Simulation summary

Q: What does WC give for ordered NiGe₀.₅Si₀.₅ (Pmm2)?
A: The V/N is 12.2 Å³ per atom.

Task: estimate the PBE result for cadmium tin phosphide (R3m) (-0.75% uniaxial strain along [0001]).
Answer: V/N 26.8 Å³ per atom

Task: estimate the PBEsol result for a freestanding sheet of BiSbS₃ (+0.8% biaxial strain in its plane).
Answer: strain-induced change in total energy 0.460 meV per atom and average in-plane stress σ2D (+ tensile, − compressive) 0.505 N/m

Q: What does PBE+D3(BJ) give for ordered InSe₀.₅S₀.₅ (Pm) (-2.4% biaxial strain in the (001) plane)?
A: The effective mass of electrons is 0.13 m0.

Task: estimate the PBE0@PBE result for ordered In₀.₇₅Ga₀.₂₅Se (P3m1) (-0.5% uniaxial strain along [0001]).
Answer: computed E_gap 1.59 eV

Task: estimate the MACE-MPA-0 (machine-learned potential) result for geikielite (MgTiO3) (R-3) (remark: without LO-TO splitting).
Answer: highest-frequency Γ mode without LO–TO splitting 698 cm^-1
In the lab, MgTiO3 (R-3) shows a highest zone-centre phonon of 714 cm⁻¹ (powder, 293 K, Raman spectroscopy).

Task: estimate the PBEsol result for ZnF2 (P6222).
Answer: V/N 22.5 Å³ per atom
In the lab, ZnF2 (P42/mnm) shows a volume of 11.56 Å³/atom (293 K, diffraction).

Task: estimate the r²SCAN result for ordered W₀.₃₇₅Mo₀.₆₂₅ (C2) (+2.4% biaxial strain in the (001) plane).
Answer: lattice constant a 5.603 Å, cell parameter along the b axis 18.30 Å, lattice constant c 2.698 Å, theoretical density 13.19 g/cm^3, mean NN distance 2.698 Å and distance from tungsten to the closest atom in its first coordination shell 2.698 Å

Q: What does PET-MAD-S 1.6+D3(BJ) (machine-learned potential) give for Rb5PH2 (P4/mmm)?
A: The E_f is -0.20 eV/atom.

Q: What does PET-OMat-S (machine-learned potential) give for Lu₃Mn₃Ga₂Si (P6̄)?
A: The lowest q = 0 optical phonon frequency ν_opt (minus sign if imaginary) is 82.87 cm^-1.

Task: estimate the HSE06 result for SnGe₂SeTe₂ (P3m1).
Answer: computed minimum vertical band gap 0.767 eV

Q: What does SevenNet-l3i5 (machine-learned potential) give for Mo₇CrN₈ (P3m1) (+2.4% biaxial strain in the (0001) plane)?
A: The V/N is 10.3 Å³ per atom.

Task: estimate the PBE result for bismuth (P4/nmm) (at 3 GPa).
Answer: electronic DOS in a window of about ±0.2 eV centered on the Fermi energy 0.555 states/eV per atom and average vF 13.37 10⁵ m/s

Task: estimate the Tersoff (force field) result for α-cristobalite silicon dioxide (+1% biaxial strain in the (110) plane).
Answer: strain-induced change in total energy 0.656 meV per atom and average in-plane stress (σxx + σyy)/2 (tensile > 0) 0.693 GPa

Task: estimate the PBE result for CoPt3Al6 (P3m1).
Answer: V/N 15.7 Å³ per atom

Task: estimate the PBE+D3(BJ) result for P-gold monobromide (+2.4% biaxial strain in the (001) plane, other dimensions held).
Answer: mean NN distance 2.477 Å, distance from bromine to the closest atom in its first coordination shell 2.477 Å and longest Br–X distance (X = first-shell neighbor) 2.477 Å